First-principles data

Task: estimate the rigid-ion Morse (force field) result for Mg3ZnO4 [P3m1] (+3% biaxial strain in the (11-20) plane, other dimensions held).
Answer: energy relative to the unstrained cell 16.59 meV/atom and mean in-plane stress, positive in tension 6.994 GPa

Task: estimate the DFT (LDA) result for BiSbSe3 [Pnma] (uniaxial strain ε = -3% along [010]).
Answer: energy relative to the unstrained cell 5.439 meV/atom and uniaxial stress, positive in tension -2.217 GPa

Task: estimate the DFT-r2SCAN result for Sr3Hf2ZrO9 [P4/mmm] (under biaxial strain of +3% in the (001) plane, other dimensions fixed).
Answer: mean electron effective mass 0.57 electron masses

Q: What does MACE-MPA-0 (machine-learned potential) give for GaB12C2 [R-3m] (uniaxial strain ε = +1.2% along [0001])?
A: The volume is 7.9 Å³ per atom.

Task: estimate the DFT-PBEsol result for a sheet of In2Sb2S3Te3.
Answer: electron affinity 4.76 eV

Task: estimate the MACE-MPA-0 (machine-learned potential) result for InSnTe2 [P4/mmm] (biaxially strained by +1% in the (001) plane).
Answer: volume 32.5 Å³ per atom

Q: What does DFT-PBEsol give for Rb2Mg8YLuSb8 [C2/m] (+2% biaxial strain in the (001) plane)?
A: The hole mass (harmonic mean over directions) is 0.199 m_e, the energy relative to the unstrained cell is 5.240 meV/atom and the mean in-plane stress, positive in tension is 1.418 GPa.

Task: estimate the revPBE result for Ce4AuPdCu2 [Pmmm] (under 4 GPa).
Answer: density of states within about 0.2 eV of the Fermi level 2.043 states/eV per atom

Task: estimate the MEAM (force field) result for MnFe2Ni9 [Cmmm] (-0.8% biaxial strain in the (001) plane).
Answer: volume 11.2 Å³ per atom

Q: What does WC give for WC-type VN [P-6m2] (remark: doubtful)?
A: The density of states within about 0.2 eV of the Fermi level is 0.153 states/eV per atom.

Task: estimate the SevenNet-l3i5 (machine-learned potential) result for FeAs4 [C2/c] (biaxially strained by +1.5% in the (100) plane).
Answer: energy relative to the unstrained cell 3.452 meV/atom and mean in-plane stress, positive in tension 1.964 GPa

Q: What does WC give for ordered NiSn0.75Si0.25 [Pm] (biaxially strained by -1.5% in the (010) plane)?
A: The density of states within about 0.2 eV of the Fermi level is 0.317 states/eV per atom.

Q: What does DFT-PBE give for K4Sb2O5 [Amm2] (uniaxial strain ε = -1.2% along [001])?
A: The longest distance from K to its first shell of neighbours is 2.938 Å and the mean transverse strain is 0.215 %.

Task: estimate the PET-OMat-S (machine-learned potential) result for W2MoO9 [Cmmm] (uniaxial strain ε = +0.75% along [010]).
Answer: energy relative to the unstrained cell 0.847 meV/atom and uniaxial stress, positive in tension 2.386 GPa

Q: What does GFN1-xTB (tight binding) give for HfSi4C5 [R3m]?
A: The volume is 12.3 Å³ per atom.

Q: What does DFT (LDA) give for Ge2C3 [R3m]?
A: The volume is 10.8 Å³ per atom.

Q: What does SevenNet-l3i5 (machine-learned potential) give for Cr3NiAs4 [P-3m1]?
A: The shear modulus (Hill average) is 43.73 GPa, the Young's modulus (Hill average) is 115.6 GPa, the elastic constant C11 is 161.4 GPa, the elastic constant C12 is 96.42 GPa, the elastic constant C13 is 81.04 GPa and the elastic constant C33 is 141.5 GPa.

Task: estimate the rVV10 result for TiW2ZrSi4 [Pmm2].
Answer: density of states within about 0.2 eV of the Fermi level 0.455 states/eV per atom

Task: estimate the PET-MAD-S 1.6 (machine-learned potential) result for Cs3TiF7 [P4/mbm].
Answer: volume 20.2 Å³ per atom
Experiment gives it a volume of 20.60 Å³/atom (diffraction).

Q: What does DFT-PBEsol give for TiPtSi [Pnma] (biaxially strained by -3% in the (001) plane) (remark: without LO-TO splitting)?
A: The highest zone-center phonon frequency is 467 cm⁻¹.

Q: What does MACE-MPA-0 (machine-learned potential) give for TiTaGe2 [Pmm2]?
A: The bulk modulus is 149 GPa.

Task: estimate the DFT-PBEsol result for rock-salt PbS ([001] axis strained by +2.4%, remaining dimensions unchanged).
Answer: lowest optical phonon at the zone centre (negative if imaginary) -32.69 cm⁻¹

Q: What does PET-OMat-S (machine-learned potential) give for Ni2Cu3Al [Pm] (biaxially strained by -2.4% in the (001) plane)?
A: The volume is 11.5 Å³ per atom.

Q: What does DFT-r2SCAN give for ordered Sn0.25Ge0.625Si0.125 [P3m1]?
A: The volume is 25.4 Å³ per atom.